Within SCAN0, In5Al2P7 (P1) is found to have a calculated largest gap near E_F of 3.091 eV and a calculated energy gap between occupied and unoccupied states of 3.091 eV.

A neutral F vacancy (5-fold site) in Cs2InF5 (P4/mmm) (32-atom cell) was studied in GW (G0W0@r2SCAN), where its calculated largest gap near E_F equals 3.927 eV and its calculated energy gap between occupied and unoccupied states equals 3.698 eV.

Within HSE06, MgBi4O8 (P1) (remark: doubtful) is found to have a calculated largest gap near E_F of 1.863 eV.

Within r2SCAN, the Sn_Sc defect in Ra2ScCuO4 (P4/mmm) (1-in-4 replacement) is found to have a calculated largest gap near E_F of 2.437 eV and a calculated energy gap between occupied and unoccupied states of 0.000 eV.

In3GaP2Sb2 (P3m1) was studied in PBE0, where its calculated largest gap near E_F equals 0.641 eV and its calculated energy gap between occupied and unoccupied states equals 0.641 eV.

The neutral He_i defect in Na3InP2O8 (C2/m) (simulation box of 42 atoms) was studied in DD-RSH-CAM, where its calculated largest gap near E_F equals 8.279 eV and its calculated energy gap between occupied and unoccupied states equals 8.279 eV.

Within HSE06, a 2D form of Pt3TeS4Se is found to have a calculated largest gap near E_F of 2.199 eV and a calculated energy gap between occupied and unoccupied states of 2.199 eV.

Within HSE06, the neutral B_i defect in r-BN (simulation box of 50 atoms) (remark: doubtful) is found to have a calculated largest gap near E_F of 1.634 eV. Measurements on undoped BN (3-layer polytype, R3m) find an optical gap of 5.95 eV (8 K, micro-photoluminescence).

Within WC, β-Lu2Si2O7 is found to have a calculated largest gap near E_F of 4.642 eV and a calculated energy gap between occupied and unoccupied states of 4.642 eV. In the lab, it shows an optical gap of 7.15 eV (10 K, exciton peak in synchrotron VUV luminescence excitation).

Within MGGAC, the Au_Be defect in BeH2O2 (P212121) (1-in-8 replacement) is found to have a calculated largest gap near E_F of 2.719 eV and a calculated energy gap between occupied and unoccupied states of 1.064 eV.

Within HSE06, the Si_In defect in InGa5P6 (R3) (1-in-4 replacement) is found to have a calculated largest gap near E_F of 1.907 eV and a calculated energy gap between occupied and unoccupied states of 0.000 eV.

The neutral V_Mg defect in CaMgF4 (C2/c) (simulation box of 24 atoms) was studied in HSE12s, where its calculated largest gap near E_F equals 7.148 eV, its calculated energy gap between occupied and unoccupied states equals 1.335 eV, its cell spin magnetic moment equals 2 μB and its maximum local spin moment equals 0.912 μB.